| Compound | Space group | System | Theory | Remark | Result | lab value |
|---|---|---|---|---|---|---|
| cubic La4Ni3PtBi4 intermetallic | P-43m, no. 215 | - | MACE-MPA-0 (machine-learned potential) | - | polycrystalline transverse sound velocity 2.062 km/s; θD^el 231.3 K | - |
| trigonal NaScMnCl6 (sodium scandium manganese chloride) | P312, no. 149 | - | PBEsol | doubtful | conduction-band effective mass 2.41 m_0 | - |
| tetragonal CaCo2P2 (calcium cobalt phosphide) | I4/mmm, no. 139 | - | r²SCAN+rVV10 | - | mean density of states in a window of roughly ±0.2 eV centred on EF 0.428 states/eV per atom; spin polarisation of the electronic states near the Fermi level 20.69 %; largest local spin magnetic moment μ_spin 0.721 Bohr magnetons | ordered moment 0.32 μB (collapsed tetragonal, powder, for Co, neutron diffraction) |
| tetragonal Zr4RuCu intermetallic | P4/mmm, no. 123 | - | PBEsol | - | resistivity ρ at 300 K 22.8 μΩ cm | - |
| trigonal RbCdAsF6 | P312, no. 149 | - | r2SCAN | - | mass per unit volume 3.742 g/cm^3; nearest-neighbor distance averaged over all atoms 2.167 angstrom; lattice parameter a 5.819 angstrom; c 5.853 angstrom; average distance from the As site to its 6 nearest neighbors 2.061 angstrom | - |
| rock-salt InN | - | -1.5% uniaxial strain parallel to [110] | PBEsol | doubtful: the gap is so narrow that the bands may be crossed or inverted | calculated Eg^dir 0.934 eV | unstrained InN (P63mc): band gap 0.7 eV (photoluminescence) |
| hexagonal TaNb5N6 (tantalum niobium nitride) | P-62m, no. 189 | - | PET-OMat-S (machine-learned potential) | - | polycrystalline transverse sound velocity 4.371 km/s; θD^el 653.3 K | - |
| tetragonal RhIn6 intermetallic | P4/mmm, no. 123 | lattice fixed to that of NiIn6 | PBEsol | - | calculated band gap 0.00 eV | - |